Simulation summary

orthorhombic VTa3S10 in No. 25 was studied in optB88-vdW, where its calculated band gap equals 0.00 eV. Within HSE06, orthorhombic TiSiO4 in No. 65 is found to have a calculated band gap of 2.56 eV. Within HSE06@PBE, trigonal GeBi4Te7 in No. 164 (+1% biaxial strain parallel to (0001), zero out-of-plane strain) is found to have a calculated band gap of 0.64 eV. In experiments on unstrained GeBi4Te7 (layered, alternating Bi2Te3 quintuple and GeBi2Te4 septuple layers, PbBi4Te7 type, P-3m1), the band gap is 0.17 eV (single crystal, 23 K, ARPES). Within r²SCAN, cubic NbAgO3 (using the NaNbO3 cell parameters) is found to have a calculated band gap of 1.79 eV. Measurements on unstrained NbAgO3 (phase not stated) find a band gap of 2.9 eV. monoclinic NbHf3S8 in No. 10 (under uniaxial strain of +1.5% in the [010] direction) was studied in r²SCAN+D3(BJ), where its calculated band gap equals 0.00 eV. Within PBEsol, GeSiN2O in P21 (+1.2% biaxial strain in the (001) plane) is found to have a calculated band gap of 3.64 eV. Within PW91, L12 AuCu3 in Pm-3m (at 4 GPa) is found to have a calculated band gap of 0.00 eV. Experiment gives AuCu3 (Pm-3m) at ambient pressure a band gap of 0 eV (a metal, no gap). orthorhombic HfZrN in No. 31 was studied in RPBE, where its calculated band gap equals 0.00 eV.